First-principles data

Ga<sub>2</sub>TeSe in R3m, 2D form, 3-layer | HSE06@PBE | calculated direct band gap 1.188 eV [experiment: GaTe0.5Se0.5 (alloy, monoclinic, C2/m): band gap 1.8 eV (nanostructure, photoluminescence)]
rock-salt BaO in Fm-3m, (110) surface, 5.9 Å film | HSE06@PBE | calculated direct band gap 2.297 eV [experiment: bulk BaO (NaCl type, Fm-3m): smallest direct gap 3.98 eV (single crystal, 2 K, direct gap at X point)]
Cd<sub>4</sub>SeTe<sub>3</sub> in Cm, (010) surface plane, film thickness 11.5 Å | DFT-PBE | calculated direct band gap 1.290 eV
CdS in P6<sub>3</sub>/mmc | HSE06@PBE | calculated direct band gap 1.650 eV [experiment: CdS (hexagonal, P63mc): band gap 2.42 eV]
InSbSTe2 in R3m, sheet, 2 layers | HSE06@PBE | calculated direct band gap 1.238 eV
MgO, (001) surface plane, film thickness 6.3 Å | HSE06@PBE | calculated direct band gap 5.064 eV [experiment: bulk MgO (Fm-3m): band gap 7.83 eV]
MoSSe in P-3m1, sheet, 1 layer | PBE0@PBE | calculated direct band gap 2.845 eV
ScIn<sub>2</sub>N<sub>3</sub> in Cmc2<sub>1</sub>, (100) surface plane, film thickness 5.3 Å | DFT-r2SCAN | calculated direct band gap 1.321 eV
wurtzite SiGe in P6<sub>3</sub>mc | DFT-HSE06 | calculated direct band gap 1.117 eV
NaAlO2 in Pna21, (010) surface, 7.1 Å film | HSE06@PBE | calculated direct band gap 4.639 eV
NiAs-type MgTe in P6<sub>3</sub>/mmc | DFT (LDA) | calculated direct band gap 1.842 eV [experiment: MgTe (F-43m): band gap 3.6 eV]
wurtzite GaAs in P63mc | PBE0@PBE | calculated direct band gap 1.592 eV [experiment: GaAs (zincblende, F-43m): band gap 1.4 eV]
Al<sub>2</sub>O<sub>3</sub> in R3m, (11-20) surface plane, film thickness 6.0 Å | HSE06@PBE | calculated direct band gap 5.873 eV [experiment: bulk Al2O3 (α, R-3c): band gap 8.7 eV (single crystal)]
15R-ZnS, (11-20) surface plane, film thickness 7.7 Å | DFT-PBEsol | calculated direct band gap 2.485 eV [experiment: bulk ZnS (sphalerite, F-43m): band gap 3.6 eV]
BaHfO<sub>2</sub> in R3m, (11-20) surface plane, film thickness 5.6 Å | DFT-PBE (remark: doubtful: the gap is so narrow that the bands may be crossed or inverted) | calculated direct band gap 0.270 eV
epsilon-GaSe | HSE06@PBE | calculated direct band gap 1.518 eV [experiment: smallest direct gap 2.02 eV (2H epsilon layered hexagonal, 300 K, optical absorption)]
beta-LiGaO<sub>2</sub> | DFT-r2SCAN | calculated direct band gap 3.909 eV [experiment: band gap 5.6 eV (orthorhombic)]
ZrO<sub>2</sub> in Pnma, (010) surface plane, film thickness 8.0 Å | DFT-PBEsol | calculated direct band gap 4.639 eV [experiment: bulk ZrO2 (monoclinic, P21/c): smallest direct gap 5.3 eV (electron energy loss spectroscopy)]
alpha-GeSe in Pnma, 2D form, 1 monolayer | DFT-PBEsol | calculated direct band gap 1.089 eV [experiment: GeSe (Pnma): smallest direct gap 1.52 eV (nanostructure, 4 layers, diffuse reflectance)]
antifluorite Li<sub>2</sub>S, (110) surface plane, film thickness 4.0 Å | HSE06@PBE | calculated direct band gap 4.377 eV
InGaSSe in R3m, 2D form, 4-layer | PBE0@PBE | calculated direct band gap 2.116 eV
Si<sub>2</sub>CGe in P3m1, (11-20) surface plane, film thickness 3.4 Å | DFT-PBE | calculated direct band gap 0.636 eV
SnSiGe<sub>2</sub> in R3m, (11-20) surface plane, 4.2-Å-thick slab passivated with hydrogen | DFT (LDA) | calculated direct band gap 2.008 eV
Mg<sub>2</sub>Cl<sub>3</sub>Br in P-6m2, (11-20) surface plane, film thickness 10.8 Å | DFT (LDA) | calculated direct band gap 2.556 eV